When unstrained WO3 (P21/c) is measured, the volume is 13.24 Å³/atom (diffraction). ReO3-type WO3 (-1% [110] uniaxial strain) was studied in r2SCAN, where its V/N equals 13.8 Å³ per atom.